Computed values

Compound	Symmetry	measured	Functional	Result
Ti2GaN	P63/mmc	a = 3 Å	r2SCANh	lattice constant a 2.985 Å; lattice constant c 13.261 Å
B2 HfRu	Pm-3m	volume 16.77 Å³/atom (diffraction)	r²SCAN	volume 16.9 Å³/atom
cubic CdEr2S4	Fd-3m	volume 24.42 Å³/atom (diffraction)	HSEsol	volume 24.1 Å³/atom
hexagonal FeGe	P6/mmm	a = 4.983, c = 4.049 Å (B35 (CoSn-type) kagome, above CDW transition, single crystal, 150 K, synchrotron single-crystal XRD)	r²SCAN	lattice constant c 4.084 Å